Calculations on Al4PSb3 (Pmm2) with HSE06@PBE yield a calculated direct band gap of 1.243 eV.

With r²SCAN, we obtain for GeSi$_{2}$O$_{6}$ (No. 5) (under biaxial strain of +1% in the (001) plane) a conduction-band effective mass of 0.52 m_e.

Calculations on BiMnSnO$_{5}$ (No. 12) with PBE+U yield an a-axis length of 13.36 Å, a cell parameter along the b axis of 5.497 Å, a c-axis lattice parameter of 7.227 Å and a β (conventional cell) of 112.5 °.

Calculations on In$_{2}$AlAs$_{2}$Sb (No. 156) (pressure: 1 GPa) with LDA yield a frequency of the lowest Γ-point optical mode (negative values denote imaginary frequencies) of 33.49 cm⁻¹.

With PBE0, we obtain for InAlO$_{3}$ (No. 194) (at the lattice parameters of InGaO$_{3}$) a calculated direct band gap of 4.584 eV.

With GGA-PBEsol, we obtain for Ba2 Cu3 O7 Sm1 (No. 47) (under biaxial strain of -2% in the (001) plane) a longest Sm–neighbour distance in the first coordination sphere of 2.396 Å and a perpendicular strain ε$_{⊥}$ along the (001) normal of 1.824 %.

In experiments on unstrained Ba2YNbO6 (Fm-3m), the band gap is 3.8 eV (powder, diffuse reflectance). Calculations on cubic double perovskite BYNO (under biaxial strain of -0.75% in the (110) plane) with RPBE yield a calculated band gap of 3.07 eV.

With GGA-PBEsol, we obtain for MgAl$_{4}$HfN$_{6}$ (No. 8) a V/N of 11.4 Å3/atom.

Calculations on GaAlNSb (Pmc21) with PET-OMat-S (machine-learned potential) yield a bulk modulus K of 77 GPa.

With LDA, we obtain for Fe7Ni (C2/m) (+1% biaxial strain in the (001) plane) a magnetic moment of 1.85 μ_B/atom.

With PW91, we obtain for an ultrathin sheet of Cr$_{3}$Se$_{4}$ (uniaxially strained by +1% along a shortest lattice vector) a magnetic moment of 1.43 μ_B/atom.

Calculations on InGaSbAs (No. 8) with GGA-PBE yield a crystallographic density D$_{x}$ of 5.306 g/cm³, a mean nearest-neighbor separation of 2.601 Å, an a-axis length of 16.24 Å, a cell parameter along the b axis of 4.385 Å, a c-axis lattice parameter of 7.575 Å and a β (conventional cell) of 117.8 °.

With GGA-PBE, we obtain for ZrTiPb$_{2}$ (No. 51) ([100] axis strained uniaxially by +1%) an electronic DOS in a window of about ±0.2 eV centered on the Fermi energy of 0.519 states/eV per atom.

With PET-OMat-S (machine-learned potential), we obtain for KAlSiO$_{4}$ (No. 159) (under biaxial strain of -2% in the (0001) plane) an energy relative to the unstrained structure of 4.668 meV/atom and an average in-plane stress (tensile positive) of -2.588 GPa.

In the lab, unstrained PbSe (Fm-3m) shows a zone-centre TO phonon of 44 cm⁻¹ (300 K). With PBE+rVV10L, we obtain for rocksalt lead selenide (under biaxial strain of +2% in the (001) plane) (remark: without LO-TO splitting) a maximum zone-center phonon frequency (no LO-TO splitting) of 51 cm⁻¹.

In experiments on Ag3In (Pm-3m), the volume is 17.79 Å³/atom (diffraction). With WC, we obtain for alpha′-Ag$_{3}$In a V/N of 18.1 Å3/atom.

In the lab, AlN (P63mc) shows a band gap of 6.28 eV. With WC, we obtain for wurtzite AlN (P63mc) a calculated band gap of 4.09 eV.

Experiment gives unstrained LiH (Fm-3m) a volume of 8.45 Å³/atom (diffraction). With LDA, we obtain for rocksalt lithium hydride ([111] axis strained uniaxially by -2%) a V/N of 7.3 Å3/atom.

Calculations on PdPt$_{3}$Ge$_{2}$Si$_{2}$ (No. 6) (under biaxial strain of +2.4% in the (001) plane) with GGA-PBE yield an electronic DOS in a window of about ±0.2 eV centered on the Fermi energy of 0.258 states/eV per atom, an energy relative to the unstrained structure of 10.98 meV/atom and an average in-plane stress (tensile positive) of 4.462 GPa.

Calculations on InGa$_{3}$As$_{2}$Sb$_{2}$ (No. 35) with GGA-PBE (remark: doubtful) yield a shear modulus (VRH average) of 27.47 GPa, a VRH Young's modulus of 69.24 GPa, a polycrystalline Poisson's ratio ν (Hill average) of 0.260, an empirical Vickers hardness estimate of 4.149 GPa, a polycrystalline longitudinal sound velocity of 4.016 km/s and a shear sound speed (polycrystalline) of 2.287 km/s.

When unstrained WSe2 (P63/mmc) is measured, the volume is 20.15 Å³/atom (diffraction). Calculations on 2H-tungsten diselenide (No. 194) ([11$\bar{2}$0] axis strained uniaxially by +1%) with GFN1-xTB (tight binding) yield a V/N of 19.0 Å3/atom.

Calculations on an ultrathin sheet of NbOBrI (under an in-plane biaxial strain of +0.75%) with GGA-PBE yield an E$_{vac}$ − E$_{CBM}$ of 4.48 eV.

With HSE06@PBE, we obtain for K$_{2}$SnCl$_{6}$ (potassium hexachlorostannate) (No. 14) (under biaxial strain of +2.4% in the (010) plane) a calculated direct band gap of 4.257 eV.

Calculations on ilmenite-type LiNbO3 (R-3) with vdW-DF-cx (remark: doubtful) yield a conduction-band effective mass of 2.28 m_e.

With LDA, we obtain for Mn (I4/mmm) (at 6 GPa) an electronic DOS in a window of about ±0.2 eV centered on the Fermi energy of 1.363 states/eV per atom and a ⟨v$_{F}$⟩ of 4.389 10⁵ m/s.

With GGA-PBEsol, we obtain for ScMo$_{2}$Cr (No. 10) (under biaxial strain of -2% in the (100) plane) a longest Cr–neighbour distance in the first coordination sphere of 2.816 Å and a perpendicular strain ε$_{⊥}$ along the (100) normal of 2.482 %.

Calculations on MgBeTe$_{4}$ (No. 14) with PET-OMAD-S (machine-learned potential) yield a frequency of the lowest Γ-point optical mode (negative values denote imaginary frequencies) of 54.65 cm⁻¹.

With GGA-PBE, we obtain for Ru2PtAgAl2 (No. 99) (in the Ru2PtCuAl2 lattice) a mean nearest-neighbor separation of 2.576 Å and a mean Ag-site bond distance (CN = 13) of 2.800 Å.

Calculations on Heusler LiAg$_{2}$Sn (No. 225) with GGA-PBEsol yield a bulk modulus K of 75 GPa.

Calculations on In2PAs (P3m1) (P3m1 order with 12% unlike pairs) with PET-OMat-S (machine-learned potential) yield a V/N of 28.0 Å3/atom.

Measurements on La2O3 (P-3m1) find an electronic permittivity of 4 (refractive index squared). Calculations on La2O3 (P6/mmm) (started as P-62m) with GGA-PBEsol yield a frequency of the lowest Γ-point optical mode (negative values denote imaginary frequencies) of 73.86 cm⁻¹ and an average electronic part of the relative permittivity of 3.723.

With GGA-PBE, we obtain for cubic lead zirconate (No. 221) a calculated band gap of 2.32 eV.